Calculated properties

Within MACE-MPA-0 (machine-learned potential), Sc2Ti2O7 in Fd-3m is found to have a volume of 10.9 Å3/atom.

Li3In in I4/mmm (at 6 gigapascals) was studied in PET-OMat-S (machine-learned potential), where its volume equals 15.3 Å3/atom.

Experiment gives unstrained Sr2TiO4 (I4/mmm) a volume of 13.58 Å³/atom (diffraction). Ruddlesden-Popper strontium orthotitanate in I4/mmm ((110) biaxial strain, ε = -1%) was studied in LAK, where its volume equals 13.8 Å3/atom.

Cu3AgI4 in P-43m was studied in PBEsol, where its volume equals 27.9 Å3/atom.

Within GFN1-xTB (tight binding), In4AsN3 in P-43m (+2.25% [111] uniaxial strain) is found to have a volume of 19.5 Å3/atom.

Within SevenNet-l3i5 (machine-learned potential), SnSiO4 in Cmmm is found to have a volume of 10.1 Å3/atom.

Within PBEsol, Cs2PbGeI6 in Fm-3m ((001) biaxial strain, ε = +3%) is found to have a volume of 46.4 Å3/atom.

Co2AlNi in P-6m2 was studied in EAM (force field) (remark: doubtful: it relaxed to a cell whose proportions differ from the given one's by over 8%), where its volume equals 12.2 Å3/atom.

Experimentally, unstrained ZrTiSe4 (P2/m) has a volume of 23.13 Å³/atom (diffraction). ZrTiSe4 in I-4m2 (+3% biaxial strain in the (001) plane) was studied in LDA, where its volume equals 23.6 Å3/atom.

In the lab, SiO2 (P3121) shows a volume of 12.56 Å³/atom (diffraction). silicon dioxide (SiO2) in Ima2 was studied in PBEsol, where its volume equals 18.1 Å3/atom.

Ta2Nb4AsP5 in Cm (-1% uniaxial strain along [001]) was studied in PBE, where its volume equals 16.2 Å3/atom.

In2GaP3 in I-4m2 was studied in PBE, where its volume equals 24.5 Å3/atom.

Within PBEsol, YSc3AlN5 in R3m is found to have a volume of 11.2 Å3/atom.

Within PBEsol, CoNiAu2Sn4 in P2/m ((100) biaxial strain, ε = +3%) is found to have a volume of 19.8 Å3/atom.

Measurements on C (Fd-3m) find a volume of 5.67 Å³/atom (293 K, diffraction). BC8 carbon was studied in PBEsol, where its volume equals 5.5 Å3/atom.

Within r²SCAN, Ru11Rh in Amm2 ((010) biaxial strain, ε = +2.4%) is found to have a volume of 14.0 Å3/atom.

Measurements on unstrained Cs3Bi2 (C2/c) find a volume of 50.91 Å³/atom (293 K, diffraction). Within PBEsol, Cs3Bi2 in C2/c (+0.5% [100] uniaxial strain) is found to have a volume of 49.7 Å3/atom.

Within PET-MAD-S 1.6 (machine-learned potential), Pt2GeSi in Pmc21 (+1.2% [001] uniaxial strain) is found to have a volume of 15.8 Å3/atom.

Within SevenNet-l3i5 (machine-learned potential), HfSn3O8 in Amm2 is found to have a volume of 11.8 Å3/atom.

Sn2Si4C3Ge3 in P3m1 was studied in optB88-vdW, where its volume equals 17.4 Å3/atom.

Within PBEsol, Ga3AlN4 in Pm (+2.4% [010] uniaxial strain) is found to have a volume of 11.3 Å3/atom.

As measured, unstrained TiFe (Pm-3m) has a volume of 13.18 Å³/atom (diffraction). Within PBE, TiFe in Pm-3m (+2.4% biaxial strain in the (001) plane) is found to have a volume of 13.4 Å3/atom.

As measured, unstrained BPO4 (P3121) has a volume of 9.48 Å³/atom (diffraction). quartz-type boron phosphate in P3121 ((0001) biaxial strain, ε = +1%) was studied in MACE-MPA-0 (machine-learned potential), where its volume equals 10.2 Å3/atom.

Within PBEsol, LaYTa2O8 in P2 (+0.8% uniaxial strain along [001]) is found to have a volume of 12.9 Å3/atom.

Within LDA, KCu2BN2 in I4/mmm is found to have a volume of 11.2 Å3/atom.

Mg2ZnO3 in Immm was studied in PET-MAD-S 1.6 (machine-learned potential), where its volume equals 9.4 Å3/atom.

Within r²SCAN, Sc2Al2Sn in P4/mbm is found to have a volume of 20.7 Å3/atom.

Within PBE, InAlNSb in R3m is found to have a volume of 22.3 Å3/atom.

Within r²SCAN, HfMoN2 in P-3m1 (+2.25% uniaxial strain along [1-100]) is found to have a volume of 11.0 Å3/atom.

Measurements on Rb2O (Fm-3m) find a volume of 25.52 Å³/atom (diffraction). antifluorite dirubidium oxide was studied in SevenNet-0 (machine-learned potential), where its volume equals 26.9 Å3/atom.

Within GFN1-xTB (tight binding), GaAl5P3As3 in Cm is found to have a volume of 21.7 Å3/atom.

Pd5IrGeSi2 in Amm2 (-3% biaxial strain in the (010) plane) was studied in r²SCAN, where its volume equals 14.4 Å3/atom.